Calculated properties

Crystal, Space group, System, experiment, Method, Remark, Result
Sn₂PtSe₅S, Cm, -, -, r²SCAN+D3(BJ), -, volume 24.2 A^3/atom
Ru₄CoPt₃Al₈, I4/mmm, -, -, PET-OMat-S (machine-learned potential), -, elastic constant C44 112.9 GPa; VRH Poisson's ratio 0.266; polycrystalline longitudinal sound velocity 5.859 km s⁻¹; S-wave velocity of the polycrystalline material 3.310 km s⁻¹; θ_D from the mean sound velocity 459.4 K
CaZnCdSeO6, R3, -, -, B3PW91, -, median optical transition energy E_med 11.18 eV
C₂H₁₂In₂N₂, P2₁/c, -, -, HSE06+D3(BJ), doubtful: it includes the strain energy of another functional's geometry, heat of formation -0.02 eV/atom
La₄PdAg₃, Pmm2, "(001) in-plane biaxial strain of +1.5%, no out-of-plane cell relaxation", -, HISS+SOC, -, theoretical band gap E_g 0.00 eV
Pb₂Ge₃O₈, C2/m, -, -, DFT (r2SCAN), -, electron effective mass 1.50 m0
ZnCdSbN₃, Cm, -, -, hybrid DFT (HSE06), doubtful: the result may have an error that comes from the set-up or the analysis, energy at which optical absorption first reaches 10 per micrometre 2.278 eV
ordered PuIn₀.₅Ga₀.₅, P4/mmm, -, -, PET-OMat-S (machine-learned potential), -, elastic constant C11 76.68 GPa; elastic constant C12 28.54 GPa; elastic constant C13 38.87 GPa; elastic constant C33 99.09 GPa; elastic constant C44 55.87 GPa
C₁₄H₁₀N₄, P1̄, -, "volume = 9.92 Å³/atom (296 K, diffraction)", SevenNet-l3i5+D3(BJ) (machine-learned potential), -, volume 9.1 A^3/atom
SrCuO6I, P-31m, -, -, MACE-MPA-0 (machine-learned potential), -, heat of formation -0.88 eV/atom
Pd₃Cd, Pm3̄m, -, -, PET-OMAD-S (machine-learned potential), -, polycrystalline longitudinal sound velocity 4.231 km s⁻¹; S-wave velocity of the polycrystalline material 1.802 km s⁻¹; θ_D from the mean sound velocity 243.4 K
CaCoNiGe₂, I4̄m2, -3% (001) biaxial strain, -, DFT (PBEsol), -, electronic DOS in a window of about ±0.2 eV centered on the Fermi energy 0.711 states/eV per atom; maximum local spin moment 0.059 Bohr magnetons; E_strained − E_unstrained 11.55 meV atom⁻¹; avg. in-plane stress (+ = tension) -3.629 GPa
ordered ZnSe₀.₁S₀.₁Te₀.₈, C222, -, -, DFT (r2SCAN), -, direction-averaged hole mass m_h (harmonic mean) 0.256 m0
YLuFe2In4, Amm2, -, -, MACE-MPA-0 (machine-learned potential), -, volume 21.6 A^3/atom
V3WFe2, P4/mmm, -, -, PBEsol+DMFT, -, largest lasting magnetic moment of any d shell in the paramagnetic regime 0.578 Bohr magnetons; highest instantaneous on-site magnetic moment of the d electrons 1.887 Bohr magnetons; quasiparticle mass enhancement factor m*/m_b 1.621
La₃Cu₂Sn₄, C2/m, in the unit cell of La₃Au₂Sn₄, -, DFT (r2SCAN), -, θ_D from the mean sound velocity 245.5 K
Rh2Al3In3, Pmc21, at 4 GPa, -, v2-sregTM, -, electronic DOS in a window of about ±0.4 eV centered on the Fermi energy 0.351 states/eV per atom
Zr₄InBi, Cmmm, +2% (100) biaxial strain, -, MACE-MPA-0 (machine-learned potential), -, volume 23.4 A^3/atom
CaCu2SiSe3Te, Ama2, -, -, DFT (PBEsol), -, density 4.926 g/cm³; avg. NN distance r_NN 2.407 Å; a 8.906 Å; b lattice parameter 8.355 Å; c-axis length 10.14 Å
Pd₆Te, R3̄m, -, -, DFT (r2SCAN), -, R(589 nm) 61.20 %; refractive index n (λ = 589 nm) 2.287; 589 nm extinction coefficient 3.574; refractive index n (λ = 193 nm) 1.621; 193 nm extinction coefficient 1.649
Ga₅Al₂As₅Sb₂, R3m, uniaxial strain ε = +3% along [0001], -, DFT (PBEsol), -, E_strained − E_unstrained 7.589 meV atom⁻¹; longitudinal stress in uniaxial tension (+) or compression (−) 3.366 GPa
ordered LaNiSn₀.₅Si₀.₅N, P4mm, -, -, DFT (r2SCAN), -, volume 16.7 A^3/atom
In4GaPAs4, Imm2, -, -, DFT (r2SCAN), doubtful: the gap is so narrow that the bands may be inverted, electron effective mass 0.02 m0
silver aluminium diselenide, P4̄m2, +1.5% (001) biaxial strain, -, PET-MAD-S 1.6 (machine-learned potential), -, E_strained − E_unstrained 2.269 meV atom⁻¹; avg. in-plane stress (+ = tension) 0.969 GPa
CBrN, P4/nmm, pressure: 0.5 GPa, -, r²SCAN+D3(BJ), -, lowest optical-branch frequency at the BZ center (negative for an imaginary mode) 70.06 cm^-1
NaCl-type terbium monotelluride, -, -, -, hybrid DFT (HSE06), -, magnetic moment per atom 3.10 Bohr magnetons per atom
ordered PbS₀.₂₅Se₀.₇₅, R3̄m, -, -, DFT (LDA), -, theoretical band gap E_g 0.27 eV
LaAgSb, P6₃/mmc, -, -, hybrid DFT (HSE06), -, lowest optical-branch frequency at the BZ center (negative for an imaginary mode) 41.85 cm^-1
wurtz-kesterite Ag₂ZnSiS₄, -, uniaxial strain ε = +3% along [010], -, DFT (r2SCAN), -, electron effective mass 0.22 m0
C₁₄H₁₀Cl₄FeO₂S₇, P1̄, -, -, TASK, -, magnetic moment per atom 0.13 Bohr magnetons per atom
ordered KRbTe₀.₅Se₀.₅, Imma, -, -, r²SCANh, -, theoretical band gap E_g 2.91 eV
Cd₅Hg₂STe₆, Cm, +2.4% (001) biaxial strain, -, hybrid DFT (HSE06), -, theoretical band gap E_g 0.90 eV